First-principles data

crystal  space group  case  theory  remark  result  measured
MgSc2In  Fm-3m  -  DFT (PBEsol)  -  density of states N(E) averaged over approximately EF ± 0.2 eV 0.848 states/eV per atom; average electron speed at the Fermi level 2.369 10⁵ m/s; direction-averaged ωp 2.706 eV; mean ρ0 × λ over crystal directions 19.32 10⁻¹⁶ Ω m²  -
BaIn2P2  P63/mmc  -  DFT (PBEsol)  -  Hill shear modulus 33.09 GPa; Young's modulus E in the Hill approximation 82.24 GPa; elastic stiffness constant C11 96.55 GPa; elastic stiffness constant C12 29.86 GPa; elastic stiffness constant C13 31.26 GPa; elastic stiffness constant C33 101.6 GPa  -
V2GaC MAX phase  -  +3% biaxial strain in (0001), no Poisson relaxation  DFT (r2SCAN)  -  density of states N(E) averaged over approximately EF ± 0.2 eV 0.589 states/eV per atom; strain energy 26.45 meV/atom; mean in-plane stress (negative in compression) 11.31 GPa  -
LaRuRhAs2  I-4m2  -  DFT (PBEsol)  -  minimum optical phonon frequency ω_min at the Γ point (imaginary modes negative) 94.01 cm-1  -
BaAg2S2  P-3m1  -  PBE0+SOC  -  calculated Eg 2.70 eV  -
Y2PtAg  Fm-3m  -  RPA@r²SCAN  -  formation enthalpy -0.77 eV atom⁻¹  -
WMo2  P-1  -  DFT (r2SCAN)  -  longest Mo bond length in the first coordination shell 2.740 Å  -
TaVAl  Imma  -  DFT (PBEsol)  -  isotropic aggregate VP 5.824 km s⁻¹; aggregate shear-wave velocity VS 3.300 km s⁻¹; elastic Debye temperature θD 441.8 K  -
NbRu2Pt  P4/mmm  -  MS-PBEl  -  density of states N(E) averaged over approximately EF ± 0.2 eV 0.679 states/eV per atom; average electron speed at the Fermi level 4.838 10⁵ m/s  -
Li4NCl  R-3m  ε_biax = -1% in the (0001) plane  PBE0@PBE  -  calculated Eg 3.52 eV  -
SnGe3Se8  C2  -  DFT (r2SCAN)  -  average electron effective mass 0.36 m_0  -
IrNiSb  P4/nmm  -  DFT (r2SCAN)  -  density of states N(E) averaged over approximately EF ± 0.2 eV 0.148 states/eV per atom; direction-averaged ωp 3.193 eV; ab-plane unscreened plasma frequency 3.369 eV; Drude ħω_p (c-axis component) 2.809 eV; mean ρ0 × λ over crystal directions 34.13 10⁻¹⁶ Ω m²; bulk resistivity × MFP, basal plane 31.09 10⁻¹⁶ Ω m²  -
ScTiPt2  Pmma  -  SevenNet-l3i5 (machine-learned potential)  -  formation enthalpy -1.09 eV atom⁻¹  -
Li3TaS4  P-43m  -  DFT (LDA)  -  calculated lowest direct bandgap 3.399 eV  -
Zr3Ge3Ta2C2  Fmmm  -  DFT (PBEsol)  -  aggregate shear-wave velocity VS 2.084 km s⁻¹; elastic Debye temperature θD 276.1 K  -
Mg2Ge2PBi3  C2  +6.75% shear strain between [001] and [010]  r²SCAN+rVV10  -  strain energy 7.841 meV/atom; shear stress component 1.267 GPa  -
LaPt3P  P4mm  -  DFT (PBEsol)  -  resistivity ρ at 300 K 37.0 μΩ·cm  -
Cs4ZnP2  R-3m  ε_biax = -1.6% in the (0001) plane  DFT (r2SCAN)  -  εs 8.6  -
Zr2TiAu  P4/mmm  -  PET-OMat-S (machine-learned potential)  without LO-TO splitting  ω_max(Γ) 243 cm-1  -
V4CN  P-3m1  -  PBEsol+DMFT  -  long-time d-shell moment in the paramagnet (maximum over sites) 0.146 μ_B; maximum equal-time d-shell moment 1.815 μ_B; QP mass enhancement 1.266  -
TaIrCu  Cmcm  -  OFR2  -  volume per atom 15.0 Å³/atom  -
YCuSi  P4/nmm  -  BEEF-vdW  -  volume per atom 18.5 Å³/atom  YCuSi (P63/mmc): volume = 18.49 Å³/atom (diffraction)
CoIrSb2Te2  P21  -  ωB97X  -  calculated Eg 4.80 eV  -
LaRuIrB2  I-4m2  -  DFT (r2SCAN)  -  density of states N(E) averaged over approximately EF ± 0.2 eV 0.245 states/eV per atom; direction-averaged ωp 2.942 eV; ab-plane unscreened plasma frequency 3.040 eV; Drude ħω_p (c-axis component) 2.737 eV; mean ρ0 × λ over crystal directions 30.30 10⁻¹⁶ Ω m²; bulk resistivity × MFP, basal plane 28.79 10⁻¹⁶ Ω m²  -
GaB2As3  P3m1  -  DFT (PBEsol)  -  minimum optical phonon frequency ω_min at the Γ point (imaginary modes negative) 71.62 cm-1  -
RbCdInBr6  P312  -  DFT (PBEsol)  -  formation enthalpy -1.20 eV atom⁻¹  -
AgPS  Pnma  at 3 GPa  HLE17  -  calculated lowest direct bandgap 0.936 eV  -
YAlO3  R-3c  +2.4% biaxial strain in (0001), no Poisson relaxation  HSE06+BSE  -  BSE refractive index at 589 nm 2.087  unstrained YAlO3 (Pnma): refractive index = 1.95 (298 K, Ce-activated)
Fe4Al3Si  P4/mmm  -  HISS  -  net spin moment 0.21 μ_B/atom  -
InGa4P2As3  R3m  -  DFT (LDA)  doubtful: it includes the strain energy of another functional's geometry  formation enthalpy -0.31 eV atom⁻¹  -
ordered Mg0.4Zn0.6Te  I4/mmm  -  DFT (r2SCAN)  -  theoretical density 5.930 g cm⁻³; mean NN distance 2.875 Å; a 4.108 Å; lattice constant c 29.29 Å; average nearest-neighbor distance at the 6-coordinate Te site 2.913 Å  -
InB4PSb3As  P1  -  DFT (PBEsol)  doubtful  εs 15.5  -